Simulation summary

- trigonal MnFeSe2 (No. 164), uniaxial strain ∥ [0001]: -1.6%: PBE average strain perpendicular to the loading direction 0.484 %
- rhombohedral TiSn3Se8 (No. 166): vdW-DF-cx N(E) within ~0.4 eV of E_F 0.466 states/eV per atom
- trigonal TaNbN (No. 156): PBE (remark: doubtful: it includes the strain energy of another functional's geometry) heat of formation -0.8 eV/atom
- orthorhombic KSbO3 (potassium metaantimonate) (No. 62), biaxially strained by +2.4% in the (100) plane, cell otherwise fixed: PBEsol (remark: doubtful) energy relative to the unstrained structure 14.56 meV/atom
- orthorhombic ordered In0.5Al0.5N (No. 33): HSE06@PBE calculated band-gap energy 2.6 eV [measured: In0.5Al0.5N (alloy, wurtzite, P63mc): optical gap = 2.56 eV (film, sputtered on sapphire, degenerate n-type 10^20-10^21 cm-3, Burstein-Moss shifted)]
- orthorhombic PbZrS3 (No. 62): PBE average electron effective mass 0.85 mₑ
- cubic Pd2AgLi (No. 225): PBEsol ρ_calc 9.285 g/cc, average nearest-neighbor distance 2.670 Å, length of lattice vector a 6.166 Å, average nearest-neighbor distance at the 8-coordinate Li site 2.670 Å
- hexagonal Ni2Ge (dinickel germanide) (No. 194), lattice parameters set to Pd2Ge values: PBEsol N(E) within ~0.2 eV of E_F 0.850 states/eV per atom, maximum atom-resolved spin moment 0.000 Bohr magnetons
- trigonal ordered HfS0.25Se1.75 (No. 156), under biaxial strain of +2% in the (0001) plane: rev-vdW-DF2 calculated min. direct gap 1.234 eV
- Cd3Mg3SSe5 (P3m1): PBE elastic stiffness constant C33 73.63 GPa, elastic stiffness constant C44 13.80 GPa, Poisson's ratio ν_H in the Hill approximation 0.348, polycrystalline longitudinal elastic wave velocity v_l 3.995 km/s, speed of sound (shear waves, polycrystal) 1.928 km/s, θ_D^el 213.2 K
- rhombohedral CdCuSSe (No. 160), lattice parameters set to CdMnSSe values: r2SCAN calculated band-gap energy 0.0 eV
- rhombohedral Ba2BiTaO6, under biaxial strain of +1.6% in the (10-10) plane: PBEsol (remark: doubtful: the cells may differ in a second way, such as a distortion that only some of them made, so their differences needn't come from the stated change) energy relative to the unstrained structure 1.661 meV/atom, average of the two in-plane principal stresses (tension taken as positive) 2.139 GPa
- monoclinic NaCrO2 (sodium chromium oxide) (No. 12), under biaxial strain of -4.5% in the (001) plane: revTPSS atomic volume 10 A^3/atom
- tetragonal Fe3CoPtNi (No. 99): r2SCAN calculated band-gap energy 0.0 eV
- rhombohedral HfSi5C6 (No. 146): PBE heat of formation -0.2 eV/atom
- tetragonal ordered CuGa0.5Al0.5Te2 (No. 82): PBE average electron effective mass 0.07 mₑ
- monoclinic NbWSi4 (No. 12), uniaxial strain ∥ [010]: +0.75%: PBE largest W–ligand distance in the first coordination shell 2.680 Å, average strain perpendicular to the loading direction -0.201 %
- orthorhombic FePtPd2Ni4 (No. 25): PBEsol largest Pt–ligand distance in the first coordination shell 2.728 Å
- tetragonal ordered SrHf0.5Zr0.5O3 (No. 127), under biaxial strain of +2.4% in the (001) plane: PET-OMAD-S (machine-learned potential) atomic volume 14 A^3/atom
- monoclinic Ti2GaSeS2 (No. 5), uniaxial strain ∥ [010]: -1.2%: PBEsol atomic volume 16 A^3/atom
- cubic ordered AlSb0.75P0.25 (No. 215): PBE+D3 average electron effective mass 0.21 mₑ
- cubic Nb (columbium) (No. 229): LDA elastic stiffness constant C44 14.90 GPa, Poisson's ratio ν_H in the Hill approximation 0.432, polycrystalline longitudinal elastic wave velocity v_l 5.124 km/s, speed of sound (shear waves, polycrystal) 1.769 km/s, θ_D^el 232.0 K [measured: C44 = 28.7 GPa (bcc, single crystal, adiabatic), Poisson's ratio = 0.38 (annealed), longitudinal speed of sound = 4.92 km/s (polycrystal, 293 K), transverse speed of sound = 2092 m/s (293 K), Debye temperature = 275 K (compiled low-temperature limit)]
- monoclinic Mn2AlP (No. 4): PBEsol net magnetic moment μ 0.5 μB/atom
- rhombohedral LaBiAl2O6 (No. 146): PBEsol0 calculated band-gap energy 5.1 eV